crystal; space group; system; theory; remark; result; experiment
TlPdAs; P4/nmm, no. 129; -; r²SCAN; -; net magnetic moment 0.00 μB/atom; -
ScBiS3; Pnma, no. 62; -; r2SCAN+rVV10; -; formation energy -1.33 eV/atom; -
WBi14O24; P1, no. 1; -; G0W0 with spin-orbit coupling; -; theoretical band gap 3.81 eV; -
Co3Te8; R-3; (02-21) surface; r²SCAN; -; surface energy 0.45 J/m2; -
NaCl-type CdSe; -; (311) facet; r²SCAN; -; surface energy 0.38 J/m2; -
ordered Mg0.4Cd0.6Se; Cmc21, no. 36; -; HSE; -; formation energy -1.02 eV/atom; -
Hf11N12; P-1, no. 2; (2-30) facet; r²SCAN; -; adsorption energy of whole H2O in r2SCAN -0.91 eV; -
LuWO4; P2/c; (010) surface; PET-MAD, on structures that it relaxed and DFT didn't; on (010), O next to Lu, H to O; "barrier to splitting adsorbed H2O by a learned potential, which relaxed the structures 0.63 eV; transition-state energy for splitting H2O by a learned potential, which relaxed the structures -0.38 eV"; -
ordered Mg0.25Zn0.75Te; I-42m, no. 121; -; HSE; -; energy of the cheapest swap of two unlike atoms -0.02 eV; -
CoMn3Si4; R3, no. 146; -; r²SCAN; -; formation energy -0.34 eV/atom; -
Hg16Cd15TcO16Se16; P1; -; r²SCAN; -; net magnetic moment 0.03 μB/atom; -
GaY3O6; Ia-3, no. 206; -; r²SCAN; -; theoretical band gap 2.45 eV; GaY3O6 (Cmc21): band gap 5.49 eV (powder, UV-visible absorption)
AlTa3; Pm-3n, no. 223; (310) facet; r2SCAN+rVV10; -; work function 4.28 eV; -
Co12Y2P7; P-6, no. 174; -; r²SCAN; -; volume 11.9 Å³/atom; -
Cd3Te2Se; I-4m2, no. 119; (001) facet; r2SCAN+rVV10; may be polar; surface energy 1.32 J/m2; -
Al27Cu9As18Se17S; Pmm2, no. 25; (100) facet; r²SCAN; -; surface energy 0.74 J/m2; -